Calculated properties

BEEF-vdW gives Tl2CdSnSe4 (space group I-42m) a lattice constant a of 8.343 Å and a lattice constant c of 7.071 Å. In the lab, Tl2CdSnSe4 (I-42m) shows a = 8.049, c = 6.857 Å (polycrystal, powder X-ray diffraction). r2SCAN predicts that Pb5S2I6 (space group C2/m) has a lattice constant a of 14.741 Å, a lattice constant b of 4.489 Å, a lattice constant c of 14.871 Å and a cell angle β of 98.46 degrees. Experimentally, Pb5S2I6 (C2/m) has a = 14.338, b = 4.437, c = 14.552 Å (single crystal, single-crystal X-ray diffraction, on the paper's own axes). PBE predicts that A15 V3Ga (space group Pm-3n) has a lattice constant a of 4.784 Å. Measurements on it find a = 4.817 Å (A15). revPBE predicts that BaSn2S5 (space group Pccn) has an energy of formation of -0.79 eV/atom. AM05 gives L21 Ni<sub>2</sub>HfAl an energy of formation of -0.65 eV/atom. Measurements on it find a formation enthalpy of -232.8 kJ/mol (high-temperature direct synthesis calorimetry). SCAN gives C40 NbSi<sub>2</sub> (space group No. 180) an energy of formation of -0.52 eV/atom. When NbSi2 (P6222) is measured, the formation enthalpy is -138 kJ/mol, or -0.477 eV/atom (298 K). PBE+D3 gives orthorhombic SrGa<sub>2</sub>S<sub>4</sub> (space group No. 70) a static permittivity of 9.3. Measurements on SrGa2S4 (Fddd) find a static permittivity of 14 (orthorhombic). AM05 gives tetragonal RbSn<sub>2</sub>Br<sub>5</sub> (space group No. 140) a lattice constant a of 8.355 Å and a lattice constant c of 15.476 Å. Experiment gives it a = 8.433, c = 14.735 Å (tetragonal, (NH4)Pb2Br5 type, 295 K, neutron powder diffraction). rVV10 gives tetragonal Be<sub>4</sub>B (space group No. 129) a bulk modulus of 141 GPa. Measurements on it find a bulk modulus of 132 GPa (ceramic, contains BeO and BeB2 impurities, some porosity). vdW-DF-cx gives orthorhombic MoI<sub>2</sub> (space group No. 64) a volume of 34.4 Å³/atom. When it is measured, the volume is 34.64 Å³/atom (diffraction). r2SCAN0 predicts that CsDyZnTe3 (space group Cmcm) has an energy of formation of -1.44 eV/atom. rVV10 predicts that beta-AgI (space group No. 186) has an isotropic shear modulus of 4.09 GPa, an isotropic Young's modulus of 11.7 GPa, an isotropic Poisson's ratio of 0.434, an elastic constant C11 of 34.8 GPa, an elastic constant C12 of 27.1 GPa and an elastic constant C13 of 25.5 GPa. Experimentally, AgI (P63mc) has a shear modulus of 4.39 GPa (wurtzite, 298 K, Hill average of measured single-crystal constants, ultrasonic pulse), a Young's modulus of 12 GPa (β), a Poisson's ratio of 0.4 (β), a C11 of 29.3 GPa (295 K), a C12 of 21.3 GPa (295 K) and a C13 of 19.6 GPa (wurtzite, 298 K).